Simulation summary

r2SCAN+rVV10 gives MnIn23As8Se23Br (Cm) an atomic volume of 29.1 Å³ per atom.
r2SCAN, against HSE06's band edges predicts that Sb on Te's site in MgZnBe2Te4 (Pc) has an E_A − E_V of the dopant of 0.83 eV and a deepest defect level measured from the nearest band edge of 0.83 eV.
r²SCAN predicts that NaHf4Nb6Sn4C8 (P2/m) has an atomic volume of 16.1 Å³ per atom.
r²SCAN gives wurtz-stannite Cu2CdSiS4 an atomic volume of 19.1 Å³ per atom. As measured, Cu2CdSiS4 (Pmn21) has a volume of 19.24 Å³/atom (diffraction).